Computed values

Compound; Space group; System; Functional; Result; lab value
ZnP2N4; I-4; temperature: 300, mass of: Zn, mass: 24.3; Boltzmann equation in the hybrid HSE06, with Zn's mass set to 24.3; "off-diagonal share of the phonon thermal conductivity at 300 K in an HSE06 BTE calculation with the mass of one atomic species changed 0.00 %; proportion of heat-carrying phonon scattering due to 4-phonon interactions at 300 K (Peierls-Boltzmann equation, HSE06 hybrid functional, one element assigned a different mass) 3.0 %; 50% heat accumulation mean free path Λ50 at 300 K from the Boltzmann transport equation (HSE06, mass substitution on one element) 205.6 nm; a-axis lattice thermal conductivity at 300 K (BTE, HSE06, atomic mass of one element modified) 49.26 W/(m·K); lattice thermal conductivity along the b axis at 300 K from the Boltzmann transport equation in HSE06 with the atomic mass of one element changed 49.26 W/(m·K); lattice thermal conductivity along the c axis at 300 K (BTE, HSE06) with the atomic mass of one element altered 71.24 W/(m·K)"; -
antifluorite Be2Si; -; -; DFT (PBEsol); volume 12 Å³ per atom; -
V3B8; C2/m; (11-2) surface; r2SCAN meta-GGA; work function φ 4.9 eV; -
Ag5Li3Si4P8; P2; temperature: 300; r2SCAN meta-GGA; "κL along the highest-κ direction at 300 K (r2SCAN, BTE) 1.10 W/(m·K); average lattice thermal conductivity κL at 300 K without isotope scattering (Boltzmann transport equation, r2SCAN) 0.98 W/(m·K); τ_4ph⁻¹/τ_tot⁻¹ for heat-carrying modes (r2SCAN-BTE, T = 300 K) 24.0 %; Λ50 at 300 K (phonon BTE, r2SCAN) 6.7 nm; κph,a (300 K, r2SCAN BTE) 1.10 W/(m·K); lattice contribution to the thermal conductivity along b at 300 K (Boltzmann transport, r2SCAN meta-GGA) 0.88 W/(m·K)"; -
KBaBiUO7; P21/m; -; HSE06 hybrid DFT; ΔHf -2.3 eV per atom; -
RhGa2ScO6; P21/m; -; r2SCAN meta-GGA; magnetic moment per atom 0.0 μB/atom; -
AlBa3O4; I4/mcm; -; r2SCAN meta-GGA; "polarised reflectance contrast ΔR at 633 nm 2 points; imaginary part of the interband dielectric function averaged over 800–2500 nm 0.2; mean absorption cross section per unit volume of a small sphere in water at wavelengths from 700 to 1350 nm 2.0 μm² per μm³; mean absorption cross section per unit volume of a small sphere in water at wavelengths from 400 to 700 nm 7.7 μm² per μm³"; -
BiAg6Li9Na3Sb5; P-4m2; -; r2SCAN meta-GGA; ΔHf -0.5 eV per atom; -
Sb4Te2Se; P-3m1; -; r2SCAN+rVV10; "density 5.97 g cm⁻³; decomposition energy ΔEd (compound minus competing phases) 20 meV/atom; energy of cohesion 2.80 eV per atom; DOS(EF) 0.01 per eV per atom"; -
TiZrMg2K4Si4; P-42m; -; HSE06 hybrid DFT; computed direct band gap 1.10 eV; -
BaThO3 (barium thorate); Pnma; -; HSE06 hybrid DFT; volume 18 Å³ per atom; BaThO3 (Pm-3m): volume 17.98 Å³/atom (diffraction)
Li2NiSi2; I41/amd; temperature: 300; r2SCAN meta-GGA; "τ_4ph⁻¹/τ_tot⁻¹ for heat-carrying modes (r2SCAN-BTE, T = 300 K) 3.8 %; Λ50 at 300 K (phonon BTE, r2SCAN) 30.4 nm"; -